RuRhAl in Cmcm, at the lattice parameters of RuCoAl; LDA; theoretical E$_{gap}$: 0.00 eV
Zn$_6$SeTe$_3$S$_2$ in C2; HSE06; theoretical E$_{gap}$: 0.00 eV
Ag$_2$Cd$_2$In$_2$TeSe$_5$ in P1; HISS+SOC; theoretical E$_{gap}$: 1.09 eV
TiPt$_2$Se$_4$Te$_2$ in P$\bar{3}$m1, +2% uniaxial strain parallel to [11$\bar{2}$0]; v2-sregTM; theoretical E$_{gap}$: 0.00 eV
MoSi2-type Au$_2$Al; HSE12; theoretical E$_{gap}$: 0.00 eV [experimental value: Au2Al (phase not stated): band gap 0 eV (metallic, no gap)]
Au$_3$Ga$_3$SSe$_5$ in Cm; HISS; theoretical E$_{gap}$: 0.00 eV
Ba$_2$ZnH$_6$ in P$\bar{3}$m1, +2.4% (0001) biaxial strain; TASK; theoretical E$_{gap}$: 2.71 eV
PbGe in C2/m, P = 2 GPa; PBEsol; theoretical E$_{gap}$: 0.00 eV
AgCd2GaSe4 in Pmn21, on the lattice of AgCd2GaS4; HSE06; theoretical E$_{gap}$: 1.85 eV [experimental value: unstrained AgCd2GaSe4 (Pmn21): band gap 1.7 eV (293 K, optical absorption edge)]
NbMoCN in R3m, at 2.5 GPa; HSE06; theoretical E$_{gap}$: 0.00 eV
AgIn in P4/nmm; LAK; theoretical E$_{gap}$: 0.00 eV
BaMg2O3 in Immm; DSH; theoretical E$_{gap}$: 6.16 eV
SrAl$_4$S$_7$ in C2/c, ε = +2% along [010], all other strain components zero; HSE06; theoretical E$_{gap}$: 3.77 eV
Sn$_2$WS$_5$Se in P3m1; HSE06; theoretical E$_{gap}$: 0.00 eV
ScF3 in Pm-3m; evGW0@r²SCAN; theoretical E$_{gap}$: 12.43 eV
KZnSO$_4$F in C2/c; r²SCAN; theoretical E$_{gap}$: 4.90 eV
NbGaF$_6$ in P312, +1.6% (0001) biaxial strain; r²SCAN (remark: doubtful: it relaxed to a cell whose proportions differ from the given one's by over 8%); theoretical E$_{gap}$: 3.49 eV
MgRhZn in P-62m; BLYP; theoretical E$_{gap}$: 0.00 eV
NaGaAs in C2/m, +1.12% shear strain between [001] and [010]; HSE06; theoretical E$_{gap}$: 0.64 eV
calcite-type ScBO3 in R-3c; HSE06; theoretical E$_{gap}$: 6.29 eV
MgTe in F-43m; PBEsol; theoretical E$_{gap}$: 2.35 eV [experimental value: band gap 3.5 eV (quoted in the Experimental column of Table 1)]
Hf$_2$NiSi$_2$ in Immm, at the lattice parameters of Hf$_2$PdSi$_2$; HSE06; theoretical E$_{gap}$: 0.00 eV
InGa3AlN5 in R3m; r²SCAN; theoretical E$_{gap}$: 1.17 eV
GeSbSe3 in R-3; r²SCAN+D3(BJ); theoretical E$_{gap}$: 0.36 eV
Mg$_2$AlIn$_3$O$_8$ in R$\bar{3}$m, at the lattice parameters of Mg$_2$AlGa$_3$O$_8$; HSE06; theoretical E$_{gap}$: 4.83 eV
In$_2$GaAlP$_4$ in P$\bar{4}$m2; SCAN0; theoretical E$_{gap}$: 3.10 eV [experimental value: Al0.25Ga0.25In0.5P (alloy, F-43m): band gap 2.25 eV (disordered alloy, at direct-indirect crossover composition)]
TiZnBi in I4/mmm, applied [110]–[001] shear of +5.4%; HSE06; theoretical E$_{gap}$: 0.00 eV
arsenic monoselenide (AsSe) in R$\bar{3}$m; LDA; theoretical E$_{gap}$: 0.00 eV [experimental value: AsSe (amorphous): optical gap 1.55 eV (298 K, photon energy where absorption coefficient is about 8 cm-1, optical transmission)]
ScY2AlO6 in C2/m; HSE12s; theoretical E$_{gap}$: 6.16 eV
Li$_2$RhO$_2$F in P$\bar{3}$m1; WC; theoretical E$_{gap}$: 1.62 eV
SiCN$_2$ in Pmn2$_1$, +3% (001) biaxial strain; optB88-vdW; theoretical E$_{gap}$: 1.86 eV
IrPt in Pmma, at the lattice parameters of CoPt; HSEsol; theoretical E$_{gap}$: 0.00 eV